DFT results

As1 In4 P1 Sb2 (space group #6) | PBE | volume: 32.2 Å³ per atom
Al2 As1 P1 (space group #8) | GFN1-xTB (tight binding) | volume: 21.4 Å³ per atom
PdSi (space group P213) | MACE-MPA-0 (machine-learned potential) | volume: 14.2 Å³ per atom [lab value: PdSi (Pnma): volume = 14.51 Å³/atom (diffraction)]
Hf1 O4 Zr1 (space group #59) | LDA | volume: 10.7 Å³ per atom